DFT-r2SCAN run on In2Ga3As2Bi3 [Imm2], in the In2Ga3As2Sb3 lattice finished: D(E) averaged from about 0.2 eV below to about 0.2 eV above E_F = 0.046 states/eV per atom
DFT-r2SCAN run on SnGe4Se3Te2 [I4mm], (110) in-plane biaxial strain of +1% finished: average volume per atom = 26 Å³/atom
evGW@r2SCAN run on alpha-N [Pa-3], started as Pa-3 finished: theoretical minimum direct band gap = 15.26 eV [experiment: N2 (Pa-3): optical gap = 8.5 eV (film, 6 K, VUV absorption)]
WC run on intermetallic Zn3Lu4Ga [P4/mmm] finished: D(E) averaged from about 0.2 eV below to about 0.2 eV above E_F = 0.676 states/eV per atom
DFT-r2SCAN run on ruthenium cadmium phosphide (Ru6Cd5P) [Immm], at 20 GPa finished: magnetic moment = 0.3 μB/atom
r2SCAN+rVV10 run on zinc lead titanium nitride (ZnPbTi4N2) [P-6m2] finished: D(E) averaged from about 0.2 eV below to about 0.2 eV above E_F = 0.569 states/eV per atom
DFT-PBEsol run on potassium strontium tantalum oxide (K2SrTa2O7) [I4/mmm], -3% strain applied along the [110] axis finished: electron band mass = 0.42 m_0
DFT-r2SCAN run on Hg2Mg3S4Se [I-4m2] finished: Debye temperature from elastic wave velocities = 225.7 K
DFT-PBEsol run on Li2BaSiO4 [I-42m], (100) in-plane biaxial strain of -2% finished: median photon energy hν for optical transitions = 10.49 eV, energy relative to the unstrained structure = 4.853 meV atom⁻¹, mean biaxial stress (tension positive) = -3.067 GPa
DFT-r2SCAN run on intermetallic Sr2MgAl3 [Cm] finished: average Al-site bond length (10 nearest neighbors) = 3.238 Å
vdW-DF-cx run on intermetallic FeCu2Al4 [R-3m], ordered R-3m structure with 50% unlike-atom pairs (remark: doubtful: it includes the strain energy of another functional's geometry) finished: ΔH_f = -0.2 eV per atom
DFT-HSE06 run on sodium cadmium bromide (Na2CdBr4) [Cmmm], -0.75% strain applied along the [001] axis finished: cell parameter a = 8.572 Å, b = 11.97 Å, lattice constant c = 4.097 Å, crystal density = 3.777 g/cm^3, mean nearest-neighbour (NN) spacing = 2.851 Å, minimum distance from Cd to its nearest neighbors = 2.796 Å
DFT-r2SCAN run on intermetallic CaYCu2Ga4 [Amm2] finished: ΔH_f = -0.5 eV per atom
DFT-HSE06 run on zircon-type YVO4, (100) in-plane biaxial strain of +2%, no out-of-plane cell relaxation finished: theoretical band gap = 4.5 eV [experiment: unstrained YVO4 (I41/amd): band gap = 3.5 eV]
PBEsol+DMFT run on molybdenum ruthenium nickel silicide (Mo2RuNiSi2) [F-43m] finished: long-time d-shell moment in the paramagnet (maximum over sites) = 0.727 μ_B, largest instantaneous d-shell moment m_inst = 1.919 μ_B, quasi-particle mass in units of the bare band mass = 1.255
rMS-RPBEl run on Mn6FeGaC2 [Fm-3m] finished: D(E) averaged from about 0.2 eV below to about 0.2 eV above E_F = 0.430 states/eV per atom, spin polarization P close to the Fermi level = -50.44 %, maximum spin magnetic moment on a single atom = 3.049 μ_B